Computed values

Ti2NbIn [Fm-3m] by r2SCAN+D3(BJ) => energy of formation -0.17 eV/atom
GeSi<sub>6</sub>C [P3m1, #156] by PET-OMAD-S (machine-learned potential) (remark: without LO-TO splitting) => top optical phonon 714 cm-1
SnZn<sub>3</sub>Se<sub>3</sub>Te [R3m, #160] by GGA-PBEsol => volume 26.7 Å³/atom
CdRhNiPb [F-43m, #216] by MACE-MPA-0 (machine-learned potential) (remark: without LO-TO splitting) => top optical phonon 142 cm-1
La2AlSi [Pmc21] by GGA-PBEsol => energy of formation -0.58 eV/atom
AgZr<sub>6</sub>Al [P4/mmm, #123], in the MgZr<sub>6</sub>Al lattice by WC => density of states within about 0.2 eV of the Fermi level 0.970 states/eV per atom
Cu5Si [P-62m], -1% uniaxial strain along [11-20] by mBEEF => density of states within about 0.2 eV of the Fermi level 0.293 states/eV per atom, energy relative to the unstrained cell -0.206 meV/atom, uniaxial stress, positive in tension 0.205 GPa
PdNi2Al [P4/mmm], -1% uniaxial strain along [001] by rSCAN => net moment 0.20 μB/atom
PdNiTe<sub>4</sub> [P2/m, #10], [001], [010] shear strain component = +4.5% by OFR2 => density of states within about 0.2 eV of the Fermi level 0.487 states/eV per atom
Mg<sub>2</sub>ZnS<sub>3</sub> [P-3m1, #164], in the Mg<sub>2</sub>ZnSe<sub>3</sub> lattice by HSE => computed band gap 2.35 eV
Ag<sub>2</sub>Al<sub>2</sub>Se<sub>3</sub>S [C2, #5] by PET-OMAD-S (machine-learned potential) => volume 23.1 Å³/atom
HfSi<sub>2</sub>C<sub>3</sub> [Imm2, #44] by r²SCAN => volume 12.0 Å³/atom
HfTh<sub>2</sub>O<sub>3</sub>I<sub>6</sub> [Cm, #8] by r2SCAN+D3(BJ) => computed band gap 1.58 eV
NbPtTl [F-43m, #216] by GW (G0W0@r2SCAN) => computed smallest direct gap 1.159 eV
SnGe [P-3m1, #164], -0.8% equibiaxial strain in (0001) by SevenNet-0 (machine-learned potential) => volume 29.9 Å³/atom
Co<sub>2</sub>NiAl [P4/mmm, #123], -3% axial strain along [110] at fixed cross-section by HSE => computed band gap 0.00 eV
cinnabar cadmium telluride, -1.2% equibiaxial strain in (10-10) by GGA-PBEsol (remark: without LO-TO splitting) => top optical phonon 174 cm-1; vs experiment: unstrained CdTe (F-43m): highest zone-centre phonon 141 cm⁻¹ (Raman scattering)
TaRhPtPd [I-4m2, #119] by r²SCAN => volume 15.1 Å³/atom
magnesium hafnate [R32, #155] by WC (remark: doubtful: it includes the strain energy of another functional's geometry) => energy of formation -3.08 eV/atom
Zn<sub>2</sub>SSe [P-4m2, #115], +0.8% equibiaxial strain in (001) by r²SCAN (remark: without LO-TO splitting) => top optical phonon 314 cm-1
Ta<sub>3</sub>Mn [P4/mmm, #123] by OFR2 => volume 15.9 Å³/atom
T′-La2CuO4 [I4/mmm], +2% biaxial strain in the (001) plane by PET-OMAD-S (machine-learned potential) => volume 14.6 Å³/atom; vs experiment: unstrained La2CuO4 (Cmce): volume 13.58 Å³/atom (diffraction)
Ti<sub>2</sub>RhPtSi<sub>2</sub> [P-6m2, #187] by GGA-PBEsol => volume 14.0 Å³/atom
In5PSb4 [R3m] by MS-PBEl => density of states within about 0.2 eV of the Fermi level 0.041 states/eV per atom